Computed values

Measurements on MgGeO3 (R-3) find a highest zone-centre phonon of 719 cm⁻¹ (powder, 293 K, Raman spectroscopy). ilmenite-type MgGeO3 (space group R-3) was studied in HSE06 (remark: without LO-TO splitting), where its maximum zone-center phonon frequency (no LO-TO splitting) equals 724 cm-1.

monoclinic Al4BAs3Sb2 (space group Cm) (fixed Ga4BAs3Sb2 cell) was studied in r²SCAN (remark: without LO-TO splitting), where its maximum zone-center phonon frequency (no LO-TO splitting) equals 577 cm-1.

Within EAM (force field), cubic FeNi7 (space group Fm-3m) (fixed FePd7 cell) (remark: without LO-TO splitting) is found to have a maximum zone-center phonon frequency (no LO-TO splitting) of 150 cm-1.

Within LDA, tetragonal ScTaO4 (space group I-4m2) (-2.25% axial strain along [001] at fixed cross-section) (remark: without LO-TO splitting) is found to have a maximum zone-center phonon frequency (no LO-TO splitting) of 703 cm-1.

hexagonal Ti6HfAl (space group P-6m2) (+1% equibiaxial strain in (0001), other strain components zero) was studied in r²SCAN (remark: without LO-TO splitting), where its maximum zone-center phonon frequency (no LO-TO splitting) equals 272 cm-1.

rhombohedral ordered W0.5Mo0.5O3 (space group R3m) was studied in PET-MAD-S 1.6 (machine-learned potential) (remark: without LO-TO splitting), where its maximum zone-center phonon frequency (no LO-TO splitting) equals 1032 cm-1.

Within GGA-PBEsol, rhombohedral Co2NiGe2 (space group R3m) (remark: without LO-TO splitting) is found to have a maximum zone-center phonon frequency (no LO-TO splitting) of 280 cm-1.

cubic Zr3SnO8 (space group P-43m) was studied in PET-OMat-S (machine-learned potential) (remark: without LO-TO splitting), where its maximum zone-center phonon frequency (no LO-TO splitting) equals 685 cm-1.